DFT results

S substituting for P in Ga2PSb (I-42d) (1 in 10) was studied in SCAN+rVV10 (remark: doubtful: it includes the strain energy of another functional's geometry), where its substitution energy E_sub equals 0.5 eV.

In the lab, CoSn2 (I4/mcm) shows a = 6.364, c = 5.452 Å (single crystal, 300 K, synchrotron single-crystal X-ray diffraction). Within r2SCAN meta-GGA, tetragonal CoSn2 (cobalt distannide) (I4/mcm) is found to have a lattice constant a of 6.305 Å and a c of 5.437 Å.

Within SG4, the Al_Ga defect (next to 12 Ga) in cubic Ga7Ag (Fm-3m) (1 of 28 replaced) is found to have a D(E) averaged from about 0.4 eV below to about 0.4 eV above EF of 0.386 states/eV per atom.

the cubic FeMn2As(1 1 0) surface (F-43m) (4.0 Å slab) was studied in DFT-LDA, where its net magnetization equals 2.2 μ_B/atom.

Within GGA-PBEsol, the (100) surface of Na2PtS2 (Cmc21) (5.3 Å film) is found to have a surface energy γ of 1.2 J/m2.

Cd substituting for In in Mg6In2Ga (P-62m) (1 in 6) was studied in HSE06 hybrid DFT (remark: doubtful), where its D(E) averaged from about 0.4 eV below to about 0.4 eV above EF equals 0.271 states/eV per atom.

Within PET-OMat-S (machine-learned potential), rhombohedral Sn5InAg3Au3Pd3 (R3) is found to have a largest normal-mode wavenumber at the simulation cell's Brillouin-zone center of 172.3 cm⁻¹.

Within OFR2, GaAl4As2Sb3 (Cm) is found to have a directional harmonic mean hole mass ⟨1/mh*⟩⁻¹ of 0.291 mₑ.

Within HSE06 hybrid DFT, the rhombohedral Al3Cu2Ag3(11-20) surface (R3m) (4.2 Å slab) (remark: doubtful: it includes the strain energy of another functional's geometry) is found to have a surface energy γ of 1.0 J/m2.

W3MoS2Te6 (Pmm2) was studied in HSE06 hybrid DFT, where its computed largest energy gap near the Fermi level equals 0.622 eV and its computed highest occupied to lowest unoccupied eigenvalue gap equals 0.622 eV.

tetragonal ZnCa4O5 (I4) was studied in r2SCAN+rVV10, where its average electron effective mass equals 0.43 mₑ.

The (010) surface of SrFeO2Cl (C2/m) (7.8 Å film) was studied in HSE06 hybrid DFT (remark: not the ground state), where its surface energy γ equals 0.5 J/m2.